formula & space group & method & average volume per atom [Å³/atom] & lab value \\
\hline
Sc4TiN5 & I4/mmm & r2SCAN+rVV10 & 10.9 & - \\
Ba1 O1 Sr2 & #227 & r2SCAN & 43.4 & - \\
Sc2SbP & P63/mmc & r2SCAN & 22.0 & - \\
Cl6 Li1 Rb2 Tb1 & #225 & r2SCAN & 27.8 & - \\
C3 Th4 & #166 & r2SCAN+D4 & 21.8 & - \\
Heusler HoCu2In & - & r2SCAN & 17.6 & volume = 17.77 Å³/atom (diffraction) \\
Hg2Sn2Sb3As & C2 & r2SCAN+rVV10 & 32.7 & - \\
LiGaGe2Te6 & Cc & HSEsol & 32.6 & - \\
InGaO3 II & - & r2SCAN & 11.5 & volume = 11.42 Å³/atom (diffraction) \\
Ba1 O12 W4 & #191 & r2SCAN & 14.2 & - \\
Ba1 O4 Sr3 & #221 & HSE06 & 18.2 & - \\
Co1 Ni1 Y6 & #26 & r2SCAN & 26.4 & - \\
Gd2MoO6 & C2/c & r2SCAN+U+rVV10 & 13.0 & - \\
Cr1 Dy3 O6 & #148 & r2SCAN & 13.4 & - \\
In1 N2 Y1 & #33 & HSE06 & 16.6 & - \\
In1 Se3 Si1 & #148 & r2SCAN+rVV10 & 25.0 & - \\
GaTa3O9 & Pmma & r2SCAN & 12.1 & - \\
Ga2 Ta1 & #65 & optB86b-vdW & 16.1 & - \\
K2 O3 Ti1 & #63 & HSE06 & 16.0 & - \\
Nb1 Pt3 Ta2 & #51 & r2SCAN & 16.2 & - \\
Te3 Y4 Zn1 & #63 & r2SCAN+rVV10 & 27.6 & - \\
Cu2 Ge1 Mg1 Se4 & #121 & r2SCAN+rVV10 & 22.3 & - \\
SrP2 & P21/c & r2SCAN+rVV10 & 24.1 & - \\
Bi1 O6 Ru2 & #162 & r2SCAN & 12.8 & - \\
TaCoGe & Pnma & r2SCAN & 13.8 & - \\
K4 O4 Ru1 & #87 & r2SCAN+rVV10 & 17.6 & - \\
CdZnTe2 & R3m & r2SCAN+rVV10 & 31.5 & - \\
Sb1 Sc1 Se3 & #62 & HSE06+D3 & 24.7 & - \\
Bi2 Cs2 In1 Na1 & #72 & r2SCAN+rVV10 & 40.5 & - \\
Au3 Pt1 & #166 & r2SCAN & 16.9 & - \\
Al1 In7 P8 & #216 & r2SCAN+rVV10 & 24.8 & - \\
cubic antiperovskite Ca3SbN & - & r2SCAN+rVV10 & 22.5 & volume = 22.87 Å³/atom (diffraction) \\